First-principles data

ZnNd₂BaO₅ (No. 140) | HSE06 (remark: of the electrons alone, at long wavelengths) | RI: 2.04 | birefringence Δn: 0.0166
Hg₃Se₂Br₂ (No. 12) | r2SCAN+D3 | a: 17.603 angstrom | lattice parameter b: 9.382 angstrom | length of lattice vector c: 9.878 angstrom | angle between the a and c axes: 90.56 degrees; vs experiment: a = 17.529, b = 9.408, c = 9.775 Å (on the paper's own axes)
kagome Sn₂Fe₃ | PBE+D3 | Fe spin moment: 2.12 μ_B; vs experiment: ordered moment 2.02 μB (rhombohedral, for Fe, 4.2 K)
magnesium aluminum oxide spinel, r2SCAN+rVV10 optimized structure | r²SCAN (remark: of the electrons alone, at long wavelengths) | RI: 1.70 | birefringence Δn: 0.000; vs experiment: refractive index 1.719 (spinel, ceramic, at 546 nm)
hexagonal lanthanum(III) bromide | r2SCAN+D3 | volume: 31.1 Å³/atom; vs experiment: volume 30.98 Å³/atom (diffraction)
L21 GaHfNi₂ | vdW-DF2 | enthalpy of formation: -0.44 eV atom⁻¹
rock-salt PbSe (Fm-3m) | PBE | enthalpy of formation: -0.56 eV atom⁻¹; vs experiment: formation enthalpy -100 kJ/mol (cubic, 298 K)
erlichmanite (osmium disulfide) | PBEsol | a: 5.603 angstrom; vs experiment: a = 5.62 Å
2H-MoSe2 (P63/mmc), on the r2SCAN+rVV10 structure | DD-RSH-CAM with spin-orbit coupling | calculated VBM–CBM gap: 1.35 eV; vs experiment: band gap 1.1 eV (indirect)
NaH3Se2O6 (P21/c) | r2SCAN+rVV10 | crystal cohesive energy: 3.67 eV atom⁻¹
Cu₃Bi₆S₁₀I (No. 62) | r2SCAN0 | calculated min. direct gap: 2.23 eV
antifluorite potassium monoxide | B3LYP | a: 6.453 angstrom; vs experiment: a = 6.449 Å (antifluorite)